Sn2GeSi3N8 in Pm | HSE06@PBE | computed smallest direct gap: 3.224 eV
Bi2MnSr in I-4m2, uniaxially strained by +2.25% along [110] | PBEsol | atomic volume: 28.6 Å³/atom [measured: unstrained Bi2MnSr (I4/mmm): volume 30.32 Å³/atom (diffraction)]
Ge5C3 in P3m1 | PET-OMat-S (machine-learned potential) | C11: 222.4 GPa | C12: 69.15 GPa | C13: 12.76 GPa | C33: 81.81 GPa | C44: -10.94 GPa
Zn3CdS2Te2 in Cmm2, uniaxially strained by +1% along [001] | r2SCAN | maximum first-shell bond length around sulfur: 2.570 Å | mean transverse strain ε_trans: -0.368 %
TiHfC2 in R-3m, -2.25% equibiaxial strain in (0001), other strain components zero | vdW-DF-cx | DOS near EF (about ±0.2 eV): 0.146 states/eV per atom
Zr3GeO8 in I-42m | HSE06@PBE | computed band gap: 6.05 eV
TaS2, sheet, biaxial in-plane strain ε = -1.2% | WC+SOC | computed band gap: 0.00 eV
CoSi in Fm-3m | r2SCAN | DOS near EF (about ±0.2 eV): 0.654 states/eV per atom | average Fermi velocity: 5.005 10⁵ m/s | ΔE (vs. P213 phase): 792.5 meV atom⁻¹